| Compound | Symmetry | System | measured | Functional | Remark | Result |
|---|---|---|---|---|---|---|
| YMo4N5 (yttrium molybdenum nitride) | #123 | +3% [001] uniaxial strain | - | GGA-PBEsol | - | volume per atom 17.7 Å³ per atom |
| Li4NiZnSi2 | P-3m1 | - | - | GGA-PBE | - | volume per atom 14.8 Å³ per atom |
| CdZnSn2O6 (cadmium zinc tin oxide) | #146 | ordered R3 structure with 54% unlike-atom pairs | - | GGA-PBEsol | - | calculated density 6.914 g/cm³; average nearest-neighbour interatomic distance 2.043 angstrom; length of lattice vector a 5.420 angstrom; c-axis lattice parameter 28.95 angstrom |
| HgMn6VO12 (mercury manganese vanadium oxide) | #2 | - | - | PBE+U | - | formation energy from the elements -1.89 eV/atom |
| Nb2CO | P3m1 | - | - | GGA-PBE | - | Debye temperature from elastic constants 365.8 K |
| ZrGeSiN4 | #6 | - | - | GGA-PBEsol | - | CBM effective mass 0.64 m0 |
| brucite MgH2O2 | #164 | - | - | MACE-MPA-0+D3(BJ) (machine-learned potential) | - | minimum optical phonon frequency ω_min at the Γ point (imaginary modes negative) 281.8 cm⁻¹ |
| zirconium orthogermanate | #13 | - | ZrGeO4 (I41/a): highest zone-centre phonon = 802 cm⁻¹ (powder, Raman spectroscopy) | CHGNet 0.3.0 (machine-learned potential) | without LO-TO splitting | top zone-centre optical mode 848 cm⁻¹ |